DFT results

PBE0@PBE run on hexagonal In2GaAlO6 (P-6m2) finished: calculated E_gap = 4.20 eV
HSE06@PBE run on InAlP2 (P3m1) finished: calculated E_gap = 2.15 eV; vs measured: In0.5Al0.5P (zincblende random alloy, F-43m): smallest direct gap 2.6 eV (film, low-temperature optical absorption)
PBE0@PBE run on orthorhombic SnSiO4 (Cmmm), [100] axis strained uniaxially by +1.6% finished: calculated E_gap = 4.61 eV
SCAN run on 2H-SiC (P6_3mc), initialized in the wurtzite phase finished: calculated E_gap = 2.66 eV; vs measured: band gap 3.3 eV (2H)
r²SCAN run on orthorhombic Ge2SSe (Pmc2_1), +3% biaxial (001) strain at constant perpendicular cell length finished: calculated E_gap = 1.40 eV; vs measured: unstrained Ge2SSe (alloy, Pnma): band gap 1.28 eV (optical absorption)
GW (G₀W₀@PBE) run on trigonal In4SeS3 (P3m1) finished: calculated E_gap = 1.29 eV
r2SCAN+rVV10 run on ZrTaCN (P3m1), -1.5% biaxial strain in the (0001) plane finished: calculated E_gap = 0.00 eV
PBE run on monoclinic TaNSe (P2_1/c) finished: calculated E_gap = 0.00 eV
PBEsol run on rock-salt RbF (Fm-3m) finished: calculated E_gap = 5.63 eV; vs measured: band gap 10.4 eV
GFN1-xTB (tight binding) run on WMoS4, sheet, +0.75% uniaxial strain along a shortest lattice vector finished: calculated E_gap = 1.63 eV
PBE run on rhombohedral Sb3Al2N2P3 (R3m), at 2.5 gigapascals finished: calculated E_gap = 0.00 eV
PBEsol run on rhombohedral Zr3Si3N8 (R3) finished: calculated E_gap = 2.37 eV
HSE06 run on CdZnF4, two-dimensional (2D) nanosheet finished: calculated E_gap = 6.19 eV
PBE0@PBE run on BiOI, two-dimensional (2D) nanosheet, uniaxial strain of +3% parallel to the shortest primitive vector finished: calculated E_gap = 2.97 eV
r²SCAN run on rock-salt CaO (Fm-3m), at 6 gigapascals finished: calculated E_gap = 4.17 eV; vs measured: CaO (Fm-3m) at ambient pressure: band gap 6.9 eV (direct, optical)
GW (G₀W₀@PBE) run on rhombohedral Al2PAs (R3m), +1.2% (0001) biaxial strain finished: calculated E_gap = 2.09 eV
HSE06 run on monoclinic ZrTi3O8 (P2/m), -1% (010) biaxial strain finished: calculated E_gap = 3.55 eV
vdW-DF2 run on orthorhombic Ti4VN5 (Immm) finished: calculated E_gap = 0.00 eV
PBE0@PBE run on trigonal InGaAl4N6 (P3m1), at 10 gigapascals finished: calculated E_gap = 3.42 eV
r²SCAN run on β-Ga2O3 (C2/m) finished: calculated E_gap = 2.94 eV; vs measured: band gap 4.9 eV (direct)
HSE06@PBE run on trigonal Sn2PtS5Se (P3m1), [0001] axis strained uniaxially by -0.5% finished: calculated E_gap = 1.11 eV
HSE06 run on trigonal ScInAlN3 (P3m1), [11-20] axis strained uniaxially by +0.75% finished: calculated E_gap = 2.45 eV
HSE06 run on orthorhombic ScSr2TaO6 (Pmm2) finished: calculated E_gap = 2.81 eV
PBE+D3(BJ) run on rhombohedral Mg2AsBr (R3m) finished: calculated E_gap = 0.18 eV
PBE0@PBE run on rhombohedral Ga2AsBr (R3m), +1% biaxial (0001) strain at constant perpendicular cell length (remark: doubtful: the step to a band edge, which was taken from another method's bands, may not hold here) finished: calculated E_gap = 2.22 eV
HSE06@PBE run on monoclinic InGa2AlO6 (Cm), +0.8% (001) biaxial strain finished: calculated E_gap = 4.00 eV
PBEsol run on α-Li3Sb, at 1.5 gigapascals finished: calculated E_gap = 0.31 eV; vs measured: Li3Sb (hexagonal, P63/mmc): band gap 1.0 eV (n-type photocathode)
PBE+D3(BJ) run on laitakarite (Bi4Se3) finished: calculated E_gap = 0.00 eV
PBE run on MnFePt6 (P4/mmm), +3% biaxial strain in the (001) plane finished: calculated E_gap = 0.00 eV
HSE06 run on tetragonal Sn4SeTe3 (P4/mmm), -4.5% (001) biaxial strain (remark: doubtful: the step to a band edge, which was taken from another method's bands, may not hold here) finished: calculated E_gap = 0.00 eV
HSE06 run on trigonal HfZrS4 (P-3m1), +3% (0001) biaxial strain finished: calculated E_gap = 1.66 eV
mBJ run on trigonal CdHg2Te3 (P3m1) finished: calculated E_gap = 0.39 eV